[r2SCAN] AlLa5Si2 (No. 140): average volume per atom = 29 Å^3/atom
[r2SCAN] Hf6ZnAl (P4/mmm): average volume per atom = 20 Å^3/atom
[r2SCAN] ZrMnNi (Imma): average volume per atom = 15 Å^3/atom
[r2SCAN] Ca2CeTaN4 (P2/m): average volume per atom = 14 Å^3/atom
[r2SCAN] Al3AuHf3Ir2 (No. 189): average volume per atom = 17 Å^3/atom
[r²SCAN+rVV10] RbHgScTe3 (Cmcm): average volume per atom = 33 Å^3/atom
[r2SCAN] Pt12RhSn3 (No. 123): average volume per atom = 16 Å^3/atom
[r2SCAN] Rh3CuAl4 (Pmmm): average volume per atom = 13 Å^3/atom
[r2SCAN] As4CaCo4La (No. 123): average volume per atom = 17 Å^3/atom
[r²SCAN+U+rVV10] Br6MnNa3 (No. 15): average volume per atom = 28 Å^3/atom
[r²SCAN+rVV10] Hg3CdH4 (Immm): average volume per atom = 22 Å^3/atom
[r²SCAN+rVV10] C16H20Mo6N6NiO22 (No. 2): average volume per atom = 10 Å^3/atom
[r2SCAN] Zr6AlTe2 (P-62m): average volume per atom = 22 Å^3/atom
[r2SCAN] Cu2MgSe2 (No. 4): average volume per atom = 21 Å^3/atom
[r2SCAN] F5Fr3Li2 (No. 42): average volume per atom = 21 Å^3/atom
[r2SCAN] Y2Ru3Al (P63/mmc): average volume per atom = 18 Å^3/atom
[r2SCAN] full-Heusler MnRh2Sb (No. 225): average volume per atom = 15 Å^3/atom
[r2SCAN] gold(II) sulfate (No. 15): average volume per atom = 14 Å^3/atom [experiment: AuSO4 (Pbca): volume = 14.71 Å³/atom (diffraction)]
[r²SCAN+rVV10] CrFr2S4V (No. 70): average volume per atom = 31 Å^3/atom
[r²SCAN+rVV10] As3La4N2Sr2 (No. 139): average volume per atom = 27 Å^3/atom
[r²SCAN+rVV10] Cl15NiTh6 (No. 229): average volume per atom = 31 Å^3/atom
[r2SCAN] Mn2Np (No. 227): average volume per atom = 17 Å^3/atom [experiment: volume = 15.75 Å³/atom (diffraction)]
[r2SCAN] InO8P2Y (No. 119): average volume per atom = 12 Å^3/atom
[r²SCAN+U] F6MnRa (No. 166): average volume per atom = 15 Å^3/atom